perovskite KMgF<sub>3</sub> [Pm-3m], on the r2SCAN structure by r²SCAN with independent particles and r²SCAN's gap → ε<sub>∞</sub> 2.06 [expt.: electronic permittivity = 1.85 (single crystal, infrared reflectivity at room temperature)]
AlCl3 [C2/m] by BLYP (remark: it relaxed far from the starting structure) → volume 43.1 Å^3/atom [expt.: volume = 22.09 Å³/atom (diffraction)]
CuFeSe<sub>2</sub> [P-42m] by GGA-PBEsol (remark: in its own antiferromagnetic order) → net spin moment 0.00 μB/atom
hexagonal La<sub>2</sub>O<sub>2</sub>S, on the r2SCAN structure by HSE06 → calculated E<sub>g</sub> (direct) 4.42 eV
Heusler Rh<sub>2</sub>CuSn [Fm-3m] by GGA-PBEsol → lattice constant a 6.128 Å [expt.: a = 6.146 Å (diffraction)]
Ba<sub>3</sub>Bi<sub>2</sub>TeO<sub>9</sub> [P-3c1], on the r2SCAN structure by evGW0 → calculated electronic band gap 3.72 eV
CrOCl [Pmmn] by r²SCAN+D4 → net spin moment 1.00 μB/atom
YAP (YAlO<sub>3</sub>) by HSEsol → G (polycrystalline average) 130 GPa, aggregate Young's modulus 326 GPa, isotropic Poisson's ratio 0.253, elastic stiffness c11 331 GPa, elastic stiffness c12 144 GPa, elastic stiffness c13 142 GPa
K<sub>2</sub>B<sub>4</sub>O<sub>7</sub> [P-1] by vdW-DF2 → calculated E<sub>g</sub> (direct) 4.54 eV
ilmenite FeTiO3 [R-3] by optB86b-vdW → net spin moment 0.80 μB/atom
wolframite-type ZnWO<sub>4</sub> by revPBE+D3 → lattice constant a 4.700 Å, unit-cell edge length b 5.773 Å, c lattice constant 4.943 Å, unit cell parameter beta 90.63 degrees [expt.: a = 4.68, b = 5.712, c = 4.933 Å (wolframite, powder x-ray diffraction, on the paper's own axes)]
L12 ThRh<sub>3</sub> by AM05 → E<sub>form</sub> -0.66 eV/atom [expt.: formation enthalpy = -321.7 kJ/mol (cubic, 298 K)]
Cs<sub>2</sub>AgF<sub>4</sub> [Cmce] by r²SCAN+D4 → lattice constant a 14.281 Å, unit-cell edge length b 6.423 Å, c lattice constant 6.422 Å
monoclinic NiP<sub>2</sub> by PBE+U → volume 15.2 Å^3/atom [expt.: volume = 14.59 Å³/atom (diffraction)]
Co<sub>3</sub>Sn<sub>2</sub>S<sub>2</sub> [R-3m] by r²SCAN → lattice constant a 5.362 Å, c lattice constant 13.012 Å [expt.: a = 5.375 Å (shandite, X-ray diffraction)]
BaCu2GeS4 [P3121] by r²SCAN+rVV10 → binding energy per atom relative to free atoms 4.33 eV/atom
monoclinic Cu<sub>2</sub>SnS<sub>3</sub> by optB88-vdW → lattice constant a 6.709 Å, unit-cell edge length b 11.621 Å, c lattice constant 6.740 Å, unit cell parameter beta 109.68 degrees [expt.: a = 6.653, b = 11.537, c = 6.665 Å (single crystal, single-crystal X-ray diffraction, on the paper's own axes)]
211 MAX phase Cr<sub>2</sub>AlC by RPBE → longitudinal sound velocity 7.97 km s⁻¹, shear-wave speed 4.90 km s⁻¹, Debye temperature 715 K [expt.: longitudinal speed of sound = 7550 m/s (211 MAX phase), transverse speed of sound = 4770 m/s (211 MAX phase), Debye temperature = 673 K (polycrystal, calorimetric, low-temperature heat capacity)]
BaV2O5(SeO3) [Pnma] by GGA-PBE → volume 14.9 Å^3/atom [expt.: volume = 14.02 Å³/atom (296 K, diffraction)]
α-Na<sub>2</sub>B<sub>4</sub>O<sub>7</sub> by PET-OMat (a learned potential that was trained on PBE), at its own relaxed structure and not DFT's → E<sub>form</sub> -2.37 eV/atom [expt.: formation enthalpy = -3291 kJ/mol (triclinic, 298 K)]
Pb<sub>4</sub>(BO<sub>3</sub>)<sub>2</sub>(SO<sub>4</sub>) [P2<sub>1</sub>/c], on the r2SCAN structure by GLLB-SC → calculated electronic band gap 5.36 eV [expt.: band gap = 4.03 eV (monoclinic)]
HgIn<sub>2</sub>Se<sub>4</sub> [I-4], on the r2SCAN+rVV10 structure by r²SCANh → calculated electronic band gap 1.52 eV [expt.: band gap = 1.58 eV (experimental column of Table 2)]
epsilon-FeSi [P213] by optB88-vdW → longitudinal sound velocity 7.82 km s⁻¹, shear-wave speed 4.61 km s⁻¹, Debye temperature 681 K [expt.: Debye temperature = 494 K (ε, powder, 300 to 850 K, from temperature dependence of Mössbauer absorption area, Mössbauer f-factor)]
ferroelectric LiTaO3 [R3c] by r²SCAN+rVV10 → lattice constant a 5.116 Å, c lattice constant 13.766 Å [expt.: a = 5.154, c = 13.784 Å (298 K, melt Ta/Li ratio 1.000)]
K<sub>2</sub>SO<sub>4</sub> [Pnma] by revPBE+D3 → volume 15.9 Å^3/atom [expt.: volume = 15.50 Å³/atom (diffraction)]
SrSn<sub>2</sub>Se<sub>4</sub> [Fdd2] by SCAN (remark: it relaxed far from the starting structure) → E<sub>form</sub> -0.90 eV/atom
CsLu7Se11 [Cmce], on the r2SCAN+rVV10 structure by HISS → calculated E<sub>g</sub> (direct) 2.73 eV
monoclinic CuO [C2/c] by r²SCAN+D4 (remark: the highest polar mode's) → zone-center transverse-optic mode frequency ω<sub>TO</sub> 540 cm⁻¹
LuMnO3 [P63cm] by B3LYP → net spin moment 0.27 μB/atom
AlB2-type CrB2 [P6/mmm] by MS2 → E<sub>form</sub> -0.32 eV/atom [expt.: formation enthalpy = -30 kcal/mol (hexagonal)]
PbCuAsS3 [Pmn21] by B3LYP → calculated E<sub>g</sub> (direct) 2.16 eV [expt.: band gap = 1.31 eV (orthorhombic)]
tetragonal U<sub>3</sub>Si by PBE0 → lattice constant a 5.892 Å, c lattice constant 8.592 Å [expt.: a = 6.02, c = 8.68 Å (tetragonal face-centered)]